Simulation summary

La2YIn3S6 [C2/m] (+0.75% biaxial strain in the (010) plane) was studied in HSE12, where its calculated energy gap equals 2.23 eV.
Within HSE06, Ag4Cd2SiGeS8 [Pm] (-2% biaxial strain in the (001) plane) is found to have a calculated direct gap Eg,dir of 2.087 eV, an elastic strain energy of 4.767 meV per atom and an avg. in-plane stress (+ = tension) of -1.547 GPa.
Al3InN2P2 [P3m1, trigonal] was studied in rSCAN, where its calculated energy gap equals 0.00 eV.
Within SevenNet-l3i5 (machine-learned potential), F6InTi [R-3m, rhombohedral] (remark: without LO-TO splitting) is found to have a highest-frequency Γ mode without LO–TO splitting of 593 1/cm.
Within HSE06, CaSnTeO6 [P312] (+2% uniaxial strain along [1-100]) is found to have a calculated energy gap of 4.54 eV.
Within PBEsol, Ca2CoNi3 [C2/m, monoclinic] (+3.6% uniaxial strain along [010], other dimensions held) is found to have a magnetic moment of 0.00 μB/atom.
Within PBEsol, rock-salt AlN (-0.75% uniaxial strain along [001]) is found to have a me* of 0.40 mₑ.
BaLiSi [P63/mmc, hexagonal] was studied in PBEsol, where its formation enthalpy equals -0.18 eV per atom.
ordered HgSe0.8Te0.2 [R3m, rhombohedral] was studied in HSE06, where its calculated energy gap equals 0.00 eV.
Experimentally, CuNi2Sn (Fm-3m) has a volume of 13.05 Å³/atom (diffraction). Within PET-OMat-S (machine-learned potential), CuNi2Sn [P4/mmm, tetragonal] is found to have a V/N of 13.3 Å³/atom.
Within HISS+SOC, Ag2Au9Cu [C2/m, monoclinic] (remark: doubtful) is found to have an average DOS within approximately ±0.4 eV of the Fermi level of 0.214 states/eV per atom.
Within r²SCAN, Cd5Mg3S7Te [Cm, monoclinic] is found to have a me* of 0.21 mₑ.
Within MACE-MPA-0 (machine-learned potential), Hf3Co2Ir2Si5 [Pmm2] is found to have a frequency of the lowest Γ-point optical mode (negative values denote imaginary frequencies) of 65.02 1/cm.
Within r²SCAN, Fe5GeW4 [P4/mmm, tetragonal] is found to have an average DOS within approximately ±0.2 eV of the Fermi level of 0.638 states/eV per atom, a spin polarisation near the Fermi level of 8.19 % and a largest atomic spin magnetic moment of 2.258 μB.
Within SOGGA, L21 AlRu2Ti is found to have a K0 of 233 GPa.
Within PBEsol, Co5Mo2Ni4W [Pmm2, orthorhombic] is found to have a V/N of 11.3 Å³/atom.
Within HSE06, CsPdRbSi2 [P3m1, trigonal] is found to have a formation enthalpy of -0.06 eV per atom.
Co3Ir2Si5 [C2/m] was studied in PBEsol, where its V/N equals 11.9 Å³/atom.
When FeSi2 (Cmce) is measured, the density is 4.75 g/cm³ (pycnometry). FeSi2 [P6/mmm] was studied in r²SCAN, where its mass density equals 4.768 g/cm^3, its mean nearest-neighbor separation equals 2.460 Å, its lattice parameter a equals 4.280 Å, its c equals 2.460 Å and its closest interatomic contact involving iron equals 2.460 Å.
Co4Mn3Pt [P-4m2, tetragonal] was studied in r²SCAN (remark: doubtful), where its average DOS within approximately ±0.2 eV of the Fermi level equals 0.511 states/eV per atom, its spin polarisation near the Fermi level equals -13.59 % and its largest atomic spin magnetic moment equals 3.485 μB.
CrGa2S4 [P-3m1, trigonal] was studied in rVV10, where its average DOS within approximately ±0.2 eV of the Fermi level equals 0.572 states/eV per atom, its spin polarisation near the Fermi level equals 48.99 %, its elastic modulus C11 equals 61.66 GPa, its elastic modulus C12 equals 43.88 GPa, its elastic modulus C13 equals 17.07 GPa and its elastic modulus C33 equals 61.51 GPa.
Within LDA, BaO3Ta [Pm-3m, cubic] is found to have a V/N of 13.3 Å³/atom.
Xe [Im-3m, cubic] was studied in PET-MAD-S 1.6+D3(BJ) (machine-learned potential), where its V/N equals 60.9 Å³/atom.
Ba2Co3P3 [Immm, orthorhombic] was studied in r²SCAN, where its magnetic moment equals 0.46 μB/atom.
Within DD-r²SCANH, KN2V [Fd-3m, cubic] is found to have a calculated direct gap Eg,dir of 1.022 eV.
AsCa2I [P3m1, trigonal] (+1.12% shear strain between [0001] and [1-100]) was studied in LDA (remark: doubtful), where its mh* (harmonic average over directions) equals 0.973 mₑ.
Al4Ge2MnY2 [I4/mmm, tetragonal] was studied in optPBE-vdW, where its average DOS within approximately ±0.2 eV of the Fermi level equals 0.547 states/eV per atom, its spin polarisation near the Fermi level equals -37.11 % and its largest atomic spin magnetic moment equals 1.425 μB.
CrN3Nb2 [I4/mmm, tetragonal] was studied in LAK, where its magnetic moment equals 0.49 μB/atom.
Within HSE12, Ag2HgSe3SnTe [Cm, monoclinic] is found to have a calculated energy gap of 0.67 eV.
Within r²SCAN, Co5MnTl6 [Cmmm, orthorhombic] is found to have an average DOS within approximately ±0.4 eV of the Fermi level of 0.600 states/eV per atom, a spin polarisation near the Fermi level of -45.37 % and a largest atomic spin magnetic moment of 4.107 μB.
Al2LaPt [P21/m, monoclinic] (on the lattice of LaPtSn2) was studied in r²SCAN, where its average DOS within approximately ±0.2 eV of the Fermi level equals 0.763 states/eV per atom.
Within PBEsol, IrLiO6Pb2 [R3, rhombohedral] is found to have a frequency of the lowest Γ-point optical mode (negative values denote imaginary frequencies) of 77.35 1/cm.